First-principles data

With HSE06@PBE, we obtain for wurtzite AlP (P63mc) a computed electronic band gap of 2.7 eV. When AlP (F-43m) is measured, the band gap is 2.45 eV (300 K, indirect absorption edge). With HSE06@PBE, we obtain for LaAgOS (lanthanum silver oxysulfide) (#156) a computed electronic band gap of 1.3 eV. With HSE06, we obtain for Na2Au2SeTe (P4mm) a computed electronic band gap of 0.2 eV. With AM05, we obtain for Li2BiNbO6 (#38) a computed electronic band gap of 0.0 eV.